Simulation summary

ZrMoSi4 (P2), -0.8% uniaxial strain along [001]; DFT-PBE; volume 15.0 Å³/atom
CoPt2RuSi4 (No. 6); DFT-r2SCAN; volume 13.8 Å³/atom
chalcopyrite copper aluminum sulfide, [100] axis strained uniaxially by +1.5%; MACE-MPA-0 (machine-learned potential); energy relative to the unstrained cell 0.691 meV/atom; uniaxial stress, positive in tension 0.794 GPa
MgMnOSe (No. 6), fixed MgMnOS cell; DFT-PBE; mean distance to the nearest neighbour 2.212 Å; mean distance from the Se site to its 6 nearest neighbours 2.578 Å
CdHgZn2Te4 (No. 8), ε = +3% along [010], all other strain components zero; DFT-PBE; mean distance to the nearest neighbour 2.752 Å; shortest distance from Cd to its first shell of neighbours 2.865 Å; longest distance from Cd to its first shell of neighbours 2.877 Å
Ba2BiNbO6 (Amm2); AM05; computed smallest direct gap 0.888 eV [experimental value: Ba2BiNbO6 (double perovskite, R-3): smallest direct gap = 3.24 eV (film, UV-vis transmission and reflection)]
10H-carborundum (No. 156), [0001] axis strained uniaxially by -1.2%; GFN1-xTB (tight binding); computed smallest direct gap 3.007 eV [experimental value: unstrained SiC (3C, F-43m): smallest direct gap = 6.0 eV (298 K)]
ordered Mg0.5Zn0.5Cl2 (No. 115), ε = +2% along [110], all other strain components zero; HSE06@PBE; computed band gap 5.58 eV